{"compound": "Pb₃C₂Ge", "space_group": "C222₁", "method": "MACE-MPA-0 (machine-learned potential)", "remark": "without LO-TO splitting", "highest zone-center phonon frequency [cm-1]": 393}
{"compound": "Y₂ScAlO₆", "space_group": "P6̄m2", "method": "DFT-PBEsol", "remark": "without LO-TO splitting", "highest zone-center phonon frequency [cm-1]": 825}
{"compound": "rock-salt NaCl", "space_group": "Fm3̄m", "experiment": "NaCl (Fm-3m): highest zone-centre phonon 164 cm⁻¹ (film, far-infrared transmission)", "method": "DFT (LDA)", "remark": "without LO-TO splitting", "highest zone-center phonon frequency [cm-1]": 189}
{"compound": "CdHgTe2", "space_group": "P3m1", "system": "+1.5% biaxial strain in the (0001) plane", "method": "DFT (LDA)", "remark": "without LO-TO splitting", "highest zone-center phonon frequency [cm-1]": 148}
{"compound": "Na₂AgI₃", "space_group": "P3̄m1", "system": "+0.8% equibiaxial strain in (0001)", "method": "DFT-PBEsol", "remark": "without LO-TO splitting", "highest zone-center phonon frequency [cm-1]": 179}
{"compound": "Li2NbBiO6", "space_group": "R-3", "method": "SevenNet-l3i5 (machine-learned potential)", "remark": "without LO-TO splitting", "highest zone-center phonon frequency [cm-1]": 724}
{"compound": "CdHgPBr", "space_group": "Pmm2", "system": "+1.5% axial strain in the [010] direction", "method": "MACE-MPA-0 (machine-learned potential)", "remark": "without LO-TO splitting", "highest zone-center phonon frequency [cm-1]": 350}
{"compound": "WMo2", "space_group": "P-3m1", "system": "+1% biaxial strain in the (0001) plane", "method": "DFT-PBEsol", "remark": "without LO-TO splitting", "highest zone-center phonon frequency [cm-1]": 233}